formula	symmetry	functional	calculated smallest direct band-gap energy Eg,dir [eV]	experimental value
Ag2HgI4	P-42m	HSE06	2.05	Ag2HgI4 (I-4): band gap 2.45 eV (nanostructure, diffuse reflectance)
CsNa2Pb2Cl7	I4/mmm	HSE06	3.05	-
Li2HfN2	P-3m1	HSE06	3.85	-
orthorhombic AsClSr2	Pnma	r2SCAN	1.43	-
monoclinic Ir2S3Si	P21	HSE06	1.46	-
rhombohedral AgNbO3 (silver metaniobate)	R-3	r2SCAN+U	2.76	AgNbO3 (Pbcm): band gap 2.8 eV (polycrystal, UV-vis absorption)
rhombohedral AlBe9C5	R-3m	r2SCAN	1.64	-
rhombohedral Bi2Se3	R-3m	HSE06	0.82	band gap 0.3 eV (rhombohedral, single crystal)